Relaxed structures from a DFT study of Au on Cd's site in CdSe (P63mc)

They can include metastable forms and reference structures, such as a clean host or a free molecule. Learned potentials proposed many of the starting structures, and made any amorphous part.

A periodic cell (AuCd23Se24, charge +1, atomic moments summing to 1.4 μB), relaxed in r2SCAN+rVV10:
48
Lattice="8.6326 0 -7.0431 -4.3163 7.476 -7.0431 4.3163 7.476 7.0431" pbc="T T T"
Cd 4.315 4.989 -10.566
Se 4.316 4.979 -7.917
Se 2.147 8.731 -7.922
Se 6.459 8.737 -7.94
Cd 6.501 13.713 -7.052
Cd 4.363 2.488 -7.037
Cd 2.155 6.226 -7.039
Cd 6.46 6.247 -7.038
Cd 4.309 9.982 -7.024
Se 8.623 2.532 -4.474
Se 4.312 2.487 -4.388
Se -2.147 6.223 -4.384
Se 2.135 6.222 -4.384
Se 6.462 6.24 -4.396
Se -0.007 9.96 -4.413
Se 4.313 9.969 -4.388
Se 8.642 9.963 -4.388
Se 6.482 13.72 -4.407
Cd 6.48 1.258 -3.525
Cd -0.004 4.962 -3.471
Cd 4.307 4.989 -3.526
Cd 8.621 5.002 -3.514
Cd -2.172 8.727 -3.547
Cd 2.152 8.718 -3.521
Cd 6.475 8.729 -3.516
Cd 0.003 12.448 -3.524
Cd 4.319 12.469 -3.529
Se 2.073 1.24 -0.855
Se 4.296 4.976 -0.877
Se 8.639 5 -0.874
Se 2.161 8.703 -0.874
Se 6.511 8.716 -0.871
Se 10.895 8.76 -0.853
Se 0.01 12.447 -0.876
Se 4.324 12.452 -0.884
Se -0.026 4.916 -0.801
Au 0.021 2.492 0.018
Cd 4.273 2.48 -0.015
Cd 2.142 6.219 0.02
Cd 6.46 6.223 -0.001
Cd 0.004 9.959 0.002
Cd 4.334 9.957 -0.014
Cd 2.171 13.688 0.001
Se 6.471 6.223 2.642
Se 4.331 9.969 2.637
Se 2.159 6.233 2.664
Cd 2.182 8.732 3.517
Cd 6.471 8.705 3.533

A periodic cell (AuCd23Se24, charge +3), relaxed in r2SCAN+rVV10:
48
Lattice="8.6326 0 -7.0431 -4.3163 7.476 -7.0431 4.3163 7.476 7.0431" pbc="T T T"
Cd 2.059 8.635 -10.425
Se 4.3 4.943 -7.971
Se 6.377 8.636 -8.023
Se 2.145 8.703 -7.855
Cd 8.52 9.887 -7.16
Cd 4.306 9.947 -7.052
Cd 2.165 6.218 -7.036
Cd 6.369 6.194 -6.974
Cd 0.016 9.956 -6.989
Cd 6.479 13.24 -6.853
Se 7.357 2.783 -6.226
Se -2.195 6.182 -4.468
Se 8.554 9.974 -4.487
Se 4.336 2.485 -4.393
Se 2.194 6.236 -4.41
Se 6.425 6.255 -4.385
Se -0.008 9.957 -4.383
Se 4.283 9.977 -4.429
Se 6.48 13.704 -4.34
Se 8.547 2.57 -4.21
Cd 0.017 4.997 -3.724
Cd -2.08 8.618 -3.606
Cd 6.416 8.74 -3.584
Cd 8.643 12.421 -3.553
Cd 4.308 4.983 -3.502
Cd 8.583 5.175 -3.45
Cd 2.162 8.717 -3.526
Cd 4.319 12.419 -3.503
Se -0.069 5.104 -1.034
Se 6.42 8.581 -0.952
Se -0.029 12.401 -0.955
Se 2.302 1.067 -0.923
Se 4.316 4.915 -0.888
Se 8.587 4.986 -0.851
Se 2.105 8.67 -0.871
Se 4.361 12.413 -0.882
Au 0.678 2.818 -0.646
Cd 2.191 6.164 -0.062
Cd 4.302 9.912 -0.104
Cd 2.145 13.479 -0.024
Cd 6.415 6.155 0.072
Cd 8.104 10.147 0.133
Se 2.142 6.163 2.59
Se 4.397 9.963 2.574
Se 6.488 6.177 2.67
Cd 2.156 8.729 2.776
Cd 4.314 4.976 3.458
Cd 6.5 8.647 3.464

A periodic cell (AuCd23Se24, charge -1), relaxed in r2SCAN+rVV10 with forces of up to 0.16 eV/Å left:
48
Lattice="8.6326 0 -7.0431 -4.3163 7.476 -7.0431 4.3163 7.476 7.0431" pbc="T T T"
Cd 4.323 4.988 -10.571
Cd 2.185 8.738 -10.555
Cd 6.429 8.738 -10.558
Se 4.313 4.973 -7.92
Se 2.131 8.708 -7.905
Se 6.454 8.706 -7.905
Cd 2.141 6.206 -7.054
Cd 6.507 6.197 -7.054
Cd -2.173 6.262 -7.078
Cd 8.61 9.971 -7.056
Au 8.616 2.476 -6.994
Cd 4.29 9.958 -7.045
Se 4.316 2.478 -4.404
Se 8.624 2.489 -4.427
Se -2.162 6.238 -4.421
Se 2.155 6.217 -4.405
Se 6.484 6.218 -4.395
Se -0.021 9.955 -4.409
Se 4.311 9.956 -4.394
Se 8.634 9.967 -4.406
Se 6.47 13.708 -4.395
Cd 2.153 1.253 -3.487
Cd 8.645 4.944 -3.51
Cd -0.015 4.989 -3.497
Cd 4.321 4.972 -3.523
Cd 2.14 8.717 -3.53
Cd 6.482 8.713 -3.522
Cd 10.786 8.711 -3.471
Cd 4.31 12.459 -3.531
Se 2.08 1.268 -0.869
Se -0.022 4.9 -0.877
Se 4.293 4.971 -0.873
Se 8.629 4.98 -0.859
Se 2.133 8.705 -0.885
Se 6.464 8.72 -0.876
Se 10.834 8.747 -0.858
Se 4.296 12.438 -0.883
Se -0.016 12.46 -0.896
Cd 4.246 2.452 -0.025
Cd 2.085 6.186 -0.034
Cd 6.457 6.22 -0.014
Cd 10.786 6.273 -0.009
Cd 4.288 9.942 0.003
Cd 8.662 9.941 -0.013
Se 2.14 6.233 2.624
Se 6.466 6.232 2.637
Se 4.305 9.964 2.643
Cd 4.297 4.982 3.491

A periodic cell (AuCd23Se24, atomic moments summing to 0.7 μB), relaxed in r2SCAN+rVV10 with forces of up to 0.10 eV/Å left:
48
Lattice="8.6326 0 -7.0431 -4.3163 7.476 -7.0431 4.3163 7.476 7.0431" pbc="T T T"
Cd 4.319 4.996 -10.565
Cd 6.457 8.73 -10.56
Se 4.312 4.983 -7.915
Se 2.139 8.733 -7.916
Se 6.467 8.728 -7.91
Cd 4.374 2.486 -7.046
Au 8.647 2.486 -7.005
Cd 2.152 6.229 -7.039
Cd 6.472 6.238 -7.043
Cd 4.31 9.983 -7.04
Se 4.322 2.48 -4.393
Se 8.664 2.517 -4.436
Se -2.152 6.233 -4.394
Se 2.143 6.222 -4.389
Se 6.471 6.23 -4.39
Se -0.004 9.961 -4.404
Se 4.314 9.969 -4.393
Se 8.634 9.974 -4.396
Se 6.482 13.727 -4.408
Cd 2.154 1.24 -3.486
Cd 6.513 1.272 -3.525
Cd -0.014 4.979 -3.471
Cd 4.313 4.982 -3.526
Cd 8.629 4.974 -3.512
Cd 2.152 8.718 -3.52
Cd 6.478 8.724 -3.521
Cd -0.002 12.453 -3.525
Cd 4.323 12.471 -3.532
Se 4.29 4.971 -0.876
Se 8.644 5.015 -0.861
Se 2.161 8.691 -0.871
Se 6.51 8.716 -0.871
Se 10.893 8.78 -0.9
Se 4.322 12.446 -0.887
Se 0.006 12.451 -0.881
Se 2.072 1.231 -0.849
Se -0.053 4.907 -0.839
Cd 4.259 2.468 -0.008
Cd 2.107 6.189 0.009
Cd 6.457 6.219 0
Cd 10.821 6.274 -0.016
Cd 0.003 9.959 0.002
Cd 4.33 9.953 -0.006
Cd 2.169 13.694 0.002
Se 6.471 6.232 2.643
Se 4.332 9.975 2.635
Se 2.153 6.23 2.651
Cd 2.172 8.732 3.507

A periodic cell (AuCd23Se24, charge +2, atomic moments summing to 0.7 μB), relaxed in r2SCAN+rVV10:
48
Lattice="8.6326 0 -7.0431 -4.3163 7.476 -7.0431 4.3163 7.476 7.0431" pbc="T T T"
Cd 6.377 8.657 -10.717
Cd 1.916 8.603 -10.288
Se 6.406 8.776 -8.07
Se 4.294 4.933 -7.933
Se 2.192 8.705 -7.732
Cd 6.304 6.351 -7.054
Cd 2.151 6.171 -6.994
Cd 0.021 9.998 -6.998
Cd 4.349 10.042 -7.01
Cd 6.489 13.436 -6.863
Cd 4.53 2.609 -6.792
Se 7.397 1.78 -6.569
Se 8.518 9.97 -4.523
Se 8.308 2.367 -4.435
Se -2.257 6.17 -4.42
Se 2.129 6.23 -4.371
Se 6.357 6.265 -4.432
Se -0.084 9.935 -4.374
Se 4.3 9.925 -4.377
Se 6.388 13.669 -4.298
Se 4.221 2.476 -4.229
Cd 8.49 5.02 -3.654
Cd -0.048 5.013 -3.595
Cd 4.258 4.999 -3.468
Cd 2.111 8.721 -3.513
Cd 6.454 8.713 -3.456
Cd 4.234 12.378 -3.471
Cd 8.576 12.402 -3.518
Se 8.66 5.019 -0.994
Se -0.104 5.226 -0.954
Se -0.044 12.477 -0.967
Se 2.301 1.104 -0.903
Se 4.311 12.449 -0.853
Se 4.364 4.996 -0.849
Se 2.248 8.771 -0.846
Se 6.776 8.761 -0.838
Au 0.71 2.941 -0.718
Cd -0.032 9.954 -0.158
Cd 2.184 6.231 -0.097
Cd 4.527 9.949 -0.069
Cd 6.519 6.262 -0.043
Cd 2.105 13.577 0.022
Se 2.09 6.126 2.57
Se 6.456 6.153 2.589
Se 4.338 9.976 2.605
Cd 2.113 8.703 2.714
Cd 4.289 4.966 3.435
Cd 6.39 8.591 3.5

A periodic cell (AuCd23Se24, charge +2, atomic moments summing to 2.1 μB), relaxed in r2SCAN+rVV10:
48
Lattice="8.6326 0 -7.0431 -4.3163 7.476 -7.0431 4.3163 7.476 7.0431" pbc="T T T"
Cd 2.145 8.709 -10.562
Se 4.31 4.977 -7.92
Se 2.156 8.732 -7.922
Se 6.483 8.702 -7.916
Cd 6.476 6.196 -7.056
Cd 4.321 2.499 -7.019
Au 8.609 2.479 -6.993
Cd -2.177 6.242 -7.021
Cd 2.16 6.236 -7.036
Cd 4.322 9.968 -7.02
Se 8.63 2.47 -4.466
Se 4.309 2.487 -4.377
Se -2.158 6.227 -4.377
Se 2.152 6.228 -4.39
Se 6.48 6.222 -4.418
Se 0.001 9.968 -4.401
Se 4.317 9.967 -4.386
Se 8.637 9.963 -4.392
Se 6.473 13.709 -4.41
Cd 2.133 1.257 -3.515
Cd 0.005 4.962 -3.536
Cd 4.318 4.991 -3.534
Cd 8.631 4.99 -3.524
Cd -2.142 8.719 -3.513
Cd 2.157 8.72 -3.52
Cd 6.481 8.721 -3.525
Cd 0.006 12.452 -3.515
Cd 4.316 12.468 -3.521
Cd 8.621 12.456 -3.524
Se 0.03 4.855 -0.864
Se 4.323 4.99 -0.889
Se 8.633 4.984 -0.884
Se 2.154 8.696 -0.879
Se 6.49 8.718 -0.882
Se 10.851 8.776 -0.851
Se 0.003 12.465 -0.871
Se 4.303 12.491 -0.876
Se 2.072 1.331 -0.834
Cd 4.326 2.517 0.006
Cd 2.177 6.217 0.021
Cd 6.47 6.231 0.017
Cd 10.801 6.241 -0.006
Cd 0.014 9.967 0.005
Cd 4.314 9.972 -0.035
Se 4.309 9.962 2.617
Se 2.162 6.225 2.659
Se 6.47 6.239 2.661
Cd 2.164 8.728 3.514

A periodic cell (AuCd23Se24, atomic moments summing to 0.7 μB), relaxed in r2SCAN+rVV10 with forces of up to 0.13 eV/Å left:
48
Lattice="8.6326 0 -7.0431 -4.3163 7.476 -7.0431 4.3163 7.476 7.0431" pbc="T T T"
Cd 4.316 5.012 -10.56
Se 4.282 4.988 -7.911
Se 2.113 8.729 -7.917
Se 6.444 8.713 -7.908
Cd 6.472 6.213 -7.057
Cd -2.158 6.262 -7.061
Cd 8.613 9.964 -7.066
Cd 2.124 6.226 -7.027
Cd 4.284 9.976 -7.04
Au 8.378 2.369 -6.795
Se 4.298 2.481 -4.387
Se -2.147 6.231 -4.399
Se 2.122 6.22 -4.373
Se 6.452 6.242 -4.401
Se 0.02 9.978 -4.409
Se 4.307 9.988 -4.394
Se 8.615 9.999 -4.42
Se 6.485 13.752 -4.418
Se 8.704 2.554 -4.342
Cd 6.495 1.292 -3.528
Cd -0.03 4.958 -3.451
Cd 4.303 4.985 -3.523
Cd 8.621 5.054 -3.483
Cd -2.11 8.713 -3.507
Cd 2.162 8.72 -3.51
Cd 6.471 8.738 -3.534
Cd 4.324 12.497 -3.544
Cd 2.132 1.257 -3.419
Se 10.79 8.757 -0.974
Se 4.277 4.957 -0.874
Se 2.126 8.658 -0.866
Se 6.469 8.715 -0.886
Se -0.004 12.462 -0.881
Se 4.295 12.453 -0.895
Se 1.973 1.29 -0.789
Se -0.083 4.809 -0.811
Se 8.614 5.015 -0.843
Cd 4.212 2.445 -0.016
Cd 2.062 6.131 -0.019
Cd 6.422 6.23 0.016
Cd 10.805 6.272 -0.025
Cd 4.287 9.952 -0.036
Cd 8.632 9.965 0.002
Se 2.154 6.233 2.626
Se 4.34 9.98 2.609
Se 6.466 6.263 2.656
Cd 2.165 8.751 3.423
Cd 4.315 4.994 3.52

A periodic cell (AuCd23Se24, atomic moments summing to 0.7 μB), relaxed in r2SCAN+rVV10:
48
Lattice="8.6326 0 -7.0431 -4.3163 7.476 -7.0431 4.3163 7.476 7.0431" pbc="T T T"
Cd 6.399 8.738 -10.63
Se 6.44 8.74 -7.968
Se 4.34 4.958 -7.934
Se 2.107 8.719 -7.934
Au 8.394 2.667 -7.198
Cd 2.171 6.214 -7.085
Cd 6.482 6.245 -7.061
Cd -2.176 6.303 -7.075
Cd 8.623 9.939 -7.052
Cd 4.347 2.475 -7.016
Cd 4.272 9.955 -7.048
Cd 6.482 13.6 -7.012
Se 8.569 2.493 -4.563
Se 4.303 2.486 -4.382
Se -2.153 6.223 -4.414
Se 2.164 6.221 -4.435
Se 6.478 6.236 -4.415
Se 8.652 9.937 -4.397
Se -0.037 9.95 -4.44
Se 4.308 9.955 -4.405
Se 6.471 13.686 -4.376
Cd 8.619 4.928 -3.561
Cd 0.015 4.963 -3.553
Cd 2.129 8.714 -3.564
Cd 2.165 1.224 -3.477
Cd 6.493 1.259 -3.537
Cd 4.322 4.994 -3.533
Cd 6.475 8.723 -3.521
Cd 10.816 8.711 -3.47
Cd -0.008 12.434 -3.539
Cd 4.304 12.446 -3.518
Cd 8.646 12.44 -3.542
Se 1.97 1.321 -0.865
Se 0.046 5.045 -0.879
Se 4.321 4.975 -0.886
Se 8.617 4.963 -0.905
Se 2.161 8.735 -0.911
Se 6.484 8.727 -0.875
Se 0.019 12.428 -0.887
Se 4.293 12.473 -0.876
Se 10.816 8.636 -0.816
Cd 4.21 2.459 -0.055
Cd 6.477 6.23 -0.005
Cd 2.211 6.271 0.016
Cd 4.312 9.978 -0.009
Se 6.466 6.218 2.639
Se 4.319 9.944 2.638
Se 2.148 6.223 2.658

A periodic cell (AuCd23Se24, charge -1), relaxed in r2SCAN+rVV10 with forces of up to 0.13 eV/Å left:
48
Lattice="8.6326 0 -7.0431 -4.3163 7.476 -7.0431 4.3163 7.476 7.0431" pbc="T T T"
Cd 4.327 4.993 -10.586
Cd 6.431 8.756 -10.583
Se 4.324 4.977 -7.935
Se 2.16 8.723 -7.933
Se 6.464 8.714 -7.927
Cd 2.162 6.228 -7.075
Cd 6.52 6.201 -7.078
Cd -2.159 6.279 -7.067
Cd 4.311 9.956 -7.027
Se 8.645 2.498 -4.505
Se 4.331 2.494 -4.408
Se -2.148 6.246 -4.414
Se 2.167 6.234 -4.42
Se 6.498 6.229 -4.416
Se 0.001 9.969 -4.409
Se 4.322 9.972 -4.387
Se 8.637 9.975 -4.422
Se 6.48 13.721 -4.405
Cd 2.182 1.255 -3.479
Cd 6.539 1.289 -3.547
Cd 8.652 4.932 -3.541
Cd 0.003 5.008 -3.487
Cd 4.332 4.992 -3.54
Cd 2.153 8.722 -3.523
Cd 6.489 8.716 -3.526
Cd 10.791 8.721 -3.503
Cd 4.327 12.476 -3.518
Se 2.118 1.281 -0.862
Se 0.004 4.909 -0.871
Se 4.306 4.983 -0.888
Se 8.627 4.965 -0.886
Se 2.156 8.721 -0.878
Se 6.455 8.723 -0.88
Se 10.783 8.72 -0.882
Se 4.309 12.45 -0.875
Se 0.001 12.472 -0.89
Au -0.056 2.429 -0.099
Cd 4.292 2.47 -0.026
Cd 2.109 6.204 -0.025
Cd 6.472 6.221 -0.022
Cd 10.775 6.247 -0.02
Cd 8.641 9.949 -0.014
Cd -0.013 9.972 -0.032
Cd 4.305 9.964 0.036
Se 2.162 6.234 2.628
Se 6.486 6.244 2.632
Se 4.326 9.976 2.667
Cd 4.325 4.992 3.502

A periodic cell (AuCd23Se24, charge -1), relaxed in r2SCAN+rVV10 with forces of up to 0.12 eV/Å left:
48
Lattice="8.6326 0 -7.0431 -4.3163 7.476 -7.0431 4.3163 7.476 7.0431" pbc="T T T"
Cd 4.329 5.002 -10.576
Cd 6.359 8.792 -10.589
Se 4.324 5.037 -7.921
Se 2.134 8.729 -7.92
Se 6.455 8.69 -7.931
Cd 6.599 6.172 -7.083
Cd 8.605 9.963 -7.084
Cd 4.251 2.585 -6.982
Cd -2.155 6.221 -7.011
Cd 2.139 6.235 -7.043
Cd 4.303 9.927 -7.018
Cd 6.459 13.685 -7.021
Se 8.634 2.487 -4.644
Se 4.341 2.511 -4.359
Se 2.15 6.23 -4.392
Se 6.52 6.234 -4.41
Se -2.132 6.252 -4.371
Se -0.013 9.974 -4.362
Se 4.324 9.968 -4.372
Se 8.638 9.991 -4.43
Se 6.475 13.738 -4.374
Cd 2.167 1.26 -3.514
Cd 6.595 1.325 -3.534
Cd 8.648 4.861 -3.542
Cd 4.345 5.023 -3.533
Cd 2.154 8.723 -3.51
Cd 6.505 8.72 -3.524
Cd 4.328 12.472 -3.506
Cd 0.002 5.007 -3.4
Se 2.273 1.21 -0.883
Se 8.628 4.934 -0.88
Se 4.298 5.034 -0.878
Se 2.133 8.679 -0.865
Se 6.464 8.734 -0.872
Se 10.574 8.663 -0.911
Se 4.312 12.422 -0.861
Se -0.002 12.469 -0.882
Se -0.009 4.719 -0.82
Au -0.06 1.845 -0.478
Cd 4.334 2.568 0.042
Cd 2.023 6.148 -0.034
Cd 6.492 6.228 -0.018
Cd 4.285 9.925 0.025
Se 2.14 6.22 2.626
Se 6.489 6.239 2.635
Se 4.319 9.986 2.657
Cd 4.313 5.013 3.504
Cd 2.161 8.711 3.508

A periodic cell (AuCd47Se48, charge +1, atomic moments summing to 1.4 μB), relaxed in r2SCAN+rVV10:
96
Lattice="0 0 14.0861 12.9489 7.476 0 0 14.9521 0" pbc="T T T"
Au 0.023 2.508 0.048
Cd 6.507 6.25 0.025
Cd 4.308 10.008 0.007
Cd 8.623 9.976 0.049
Cd 6.484 13.696 0.011
Cd 8.657 17.418 0.008
Cd 12.945 17.456 0.012
Cd 10.789 21.17 0.05
Se 4.291 2.493 2.631
Se 2.14 6.214 2.63
Se 12.856 9.909 2.586
Se 4.3 9.975 2.648
Se 2.151 13.714 2.63
Se 10.795 13.697 2.634
Se 8.626 17.432 2.65
Se 6.469 6.234 2.666
Se 8.601 9.975 2.684
Se 6.481 13.706 2.652
Se 12.946 17.451 2.653
Se 10.775 21.152 2.685
Cd 2.125 1.253 3.482
Cd 4.303 4.984 3.515
Cd 2.148 8.716 3.519
Cd 6.445 8.725 3.55
Cd 12.938 12.429 3.479
Cd 0.009 12.461 3.546
Cd 4.317 12.469 3.523
Cd 8.638 12.472 3.549
Cd 6.458 16.199 3.517
Cd 10.793 16.199 3.527
Cd 8.612 19.917 3.549
Cd 10.723 8.684 3.573
Se 2.145 1.259 6.131
Se 0.001 4.968 6.127
Se 4.327 4.992 6.153
Se 2.161 8.725 6.16
Se 6.478 8.733 6.194
Se 10.777 8.716 6.205
Se 4.308 12.465 6.167
Se 8.632 12.456 6.193
Se 6.475 16.201 6.159
Se 10.79 16.189 6.169
Se 8.642 19.937 6.194
Se 12.944 19.938 6.192
Cd 4.314 2.498 7.014
Cd 2.16 6.227 7.009
Cd 6.482 6.236 7.048
Cd 0.002 9.961 7.045
Cd 12.944 9.968 7.042
Cd 2.156 13.723 7.036
Cd 6.468 13.713 7.041
Cd 10.802 13.697 7.043
Cd 4.314 9.973 7.054
Cd 8.631 9.972 7.094
Cd 8.634 17.441 7.051
Cd 10.794 21.18 7.093
Se 0.008 2.503 9.684
Se 6.491 6.239 9.692
Se 2.18 6.254 9.659
Se 10.797 6.267 9.743
Se 0.005 9.977 9.694
Se 4.332 9.982 9.703
Se 8.67 9.952 9.745
Se 2.165 13.726 9.692
Se 6.487 13.704 9.69
Se 10.807 13.704 9.695
Se 8.652 17.447 9.7
Se 4.343 17.451 9.663
Cd 2.179 1.273 10.529
Cd 0.034 5.003 10.535
Cd 4.326 4.991 10.544
Cd 8.64 4.987 10.573
Cd 2.166 8.74 10.571
Cd 6.484 8.725 10.576
Cd 0.005 12.466 10.561
Cd 4.322 12.472 10.573
Cd 8.638 12.459 10.564
Cd 6.492 16.195 10.563
Cd 10.804 16.2 10.582
Cd 10.841 8.749 10.659
Se 2.11 1.362 13.196
Se 0.076 4.889 13.195
Se 4.361 5.012 13.194
Se 2.158 8.731 13.218
Se 6.476 8.747 13.229
Se 8.648 12.45 13.216
Se 4.282 12.517 13.222
Se 10.819 16.141 13.23
Se 6.478 16.192 13.213
Se 8.651 19.925 13.226
Se 12.943 19.954 13.213
Se 10.857 8.761 13.331
Cd 4.343 2.53 14.077
Cd 2.199 6.235 14.077
Cd 10.845 13.624 14.084
Cd 2.11 13.79 14.077

A periodic cell (AuCd47Se48, charge +1, atomic moments summing to 1.4 μB), relaxed in r2SCAN+rVV10:
96
Lattice="0 0 14.0861 12.9489 7.476 0 0 14.9521 0" pbc="T T T"
Cd 6.49 6.241 0.023
Cd 0.013 9.975 0.015
Cd 4.316 9.987 0.003
Cd 8.659 9.989 0.031
Cd 6.483 13.718 0.013
Cd 8.649 17.435 0.004
Cd 10.823 21.194 0.031
Au 0.059 2.509 0.121
Se 4.292 2.487 2.624
Se 2.142 6.215 2.631
Se 4.298 9.969 2.647
Se 2.141 13.713 2.634
Se 10.782 13.697 2.638
Se 8.621 17.433 2.648
Se 6.476 6.231 2.662
Se 12.872 9.95 2.651
Se 8.609 9.969 2.666
Se 6.471 13.695 2.655
Se 12.936 17.451 2.656
Se 10.781 21.169 2.666
Cd 2.134 1.247 3.506
Cd 4.311 4.98 3.51
Cd 2.141 8.712 3.519
Cd 6.447 8.723 3.55
Cd 4.302 12.464 3.526
Cd 12.932 12.457 3.525
Cd 6.454 16.191 3.517
Cd 10.785 16.19 3.529
Cd 10.726 8.691 3.565
Cd 8.631 12.459 3.552
Cd 8.62 19.915 3.551
Cd 12.947 19.941 3.551
Se 2.152 1.251 6.149
Se 0.001 4.983 6.165
Se 4.326 4.992 6.157
Se 2.158 8.726 6.166
Se 6.47 8.731 6.193
Se 10.775 8.714 6.195
Se 4.311 12.466 6.171
Se 8.636 12.458 6.194
Se 6.477 16.199 6.163
Se 10.792 16.193 6.175
Se 8.637 19.929 6.193
Se 12.947 19.941 6.191
Cd 4.314 2.498 7.012
Cd 2.164 6.23 7.019
Cd 12.94 9.964 7.022
Cd 2.159 13.716 7.048
Cd 6.469 13.709 7.044
Cd 12.948 17.441 7.046
Cd 6.479 6.234 7.054
Cd 10.788 6.228 7.077
Cd 4.306 9.977 7.058
Cd 8.629 9.969 7.078
Cd 10.798 13.705 7.055
Cd 8.633 17.433 7.059
Se 0.01 2.494 9.665
Se 2.173 6.244 9.673
Se 6.494 6.243 9.701
Se 10.796 6.259 9.728
Se 0.009 9.978 9.694
Se 4.329 9.983 9.707
Se 8.661 9.961 9.73
Se 2.168 13.716 9.696
Se 6.488 13.711 9.693
Se 10.809 13.708 9.707
Se 8.651 17.45 9.708
Se 4.34 17.456 9.663
Cd 2.181 1.268 10.513
Cd 0.031 4.978 10.524
Cd 4.33 4.993 10.533
Cd 8.644 4.99 10.583
Cd 2.169 8.732 10.556
Cd 6.484 8.731 10.582
Cd 10.835 8.747 10.625
Cd 0.006 12.469 10.562
Cd 4.329 12.478 10.576
Cd 8.643 12.463 10.565
Cd 6.486 16.203 10.558
Cd 10.809 16.201 10.574
Se 2.082 1.327 13.161
Se 0.034 4.868 13.184
Se 4.337 4.997 13.185
Se 8.66 5.003 13.232
Se 2.16 8.704 13.207
Se 6.502 8.736 13.231
Se 0.011 12.466 13.211
Se 4.3 12.496 13.224
Se 8.643 12.469 13.214
Se 6.462 16.213 13.208
Se 10.815 16.17 13.223
Se 10.903 8.787 13.289
Cd 4.299 2.516 14.068
Cd 2.176 6.208 14.076
Cd 10.835 13.658 14.081
Cd 2.137 13.772 14.077

A periodic cell (AuCd47Se48, charge -1), relaxed in r2SCAN+rVV10:
96
Lattice="0 0 14.0861 12.9489 7.476 0 0 14.9521 0" pbc="T T T"
Cd 6.464 6.226 -0.001
Cd 0 9.974 -0.001
Cd 4.315 9.966 0.001
Cd 6.48 13.707 0
Cd 8.629 17.447 0.004
Au 12.942 9.962 0.066
Se 0.006 2.501 2.644
Se 2.156 6.235 2.636
Se 8.639 9.965 2.648
Se 2.164 13.716 2.637
Se 10.805 13.708 2.648
Se 4.314 17.44 2.642
Se 6.475 6.231 2.651
Se 10.79 6.241 2.65
Se 0.002 9.977 2.651
Se 4.32 9.973 2.652
Se 6.483 13.706 2.651
Se 8.635 17.447 2.654
Cd 2.127 1.267 3.525
Cd 0.013 4.954 3.531
Cd 4.308 4.98 3.506
Cd 8.642 4.992 3.516
Cd 2.16 8.716 3.51
Cd 6.484 8.729 3.516
Cd 10.828 8.749 3.528
Cd 0.006 12.478 3.511
Cd 4.309 12.472 3.511
Cd 8.649 12.458 3.513
Cd 6.466 16.204 3.512
Cd 10.794 16.192 3.514
Se 0.003 4.995 6.185
Se 4.32 4.989 6.161
Se 8.634 4.987 6.168
Se 2.161 8.727 6.163
Se 6.476 8.727 6.168
Se 10.787 8.723 6.183
Se 0.003 12.463 6.165
Se 4.317 12.464 6.164
Se 8.632 12.463 6.166
Se 2.165 16.198 6.181
Se 6.477 16.202 6.165
Se 10.791 16.204 6.166
Cd 6.476 6.234 7.05
Cd 0.003 9.972 7.046
Cd 4.319 9.973 7.047
Cd 6.476 13.71 7.047
Cd 8.633 17.448 7.05
Cd 0.002 2.495 7.062
Cd 4.319 2.498 7.052
Cd 2.164 6.236 7.054
Cd 10.794 6.233 7.054
Cd 8.635 9.972 7.058
Cd 2.16 13.71 7.055
Cd 10.79 13.711 7.051
Se -0.001 2.499 9.694
Se 4.321 2.497 9.692
Se 2.159 6.236 9.694
Se 6.473 6.233 9.697
Se 10.791 6.233 9.694
Se 0.001 9.976 9.693
Se 4.319 9.973 9.694
Se 8.635 9.971 9.697
Se 2.161 13.713 9.694
Se 6.479 13.708 9.694
Se 10.787 13.715 9.691
Se 8.633 17.449 9.697
Cd 2.154 1.26 10.613
Cd 4.313 4.987 10.588
Cd 8.636 4.991 10.585
Cd 2.158 8.725 10.58
Cd 6.48 8.728 10.582
Cd 10.8 8.726 10.619
Cd 0.002 12.47 10.584
Cd 4.315 12.467 10.579
Cd 8.637 12.46 10.59
Cd 12.945 12.463 10.61
Cd 6.473 16.201 10.583
Cd 10.792 16.201 10.583
Se 2.102 1.27 13.225
Se 4.31 4.981 13.228
Se 8.631 4.984 13.227
Se 2.159 8.722 13.222
Se 6.471 8.723 13.225
Se 10.832 8.75 13.23
Se 12.938 12.401 13.224
Se 4.319 12.455 13.221
Se 8.634 12.461 13.233
Se 6.473 16.204 13.224
Se 10.785 16.202 13.225
Se 12.945 19.939 13.228
Cd 4.261 2.461 14.067
Cd 2.1 6.199 14.059
Cd 10.79 6.285 14.078
Cd 8.674 9.944 14.075
Cd 10.837 13.684 14.076
Cd 2.16 13.754 14.06
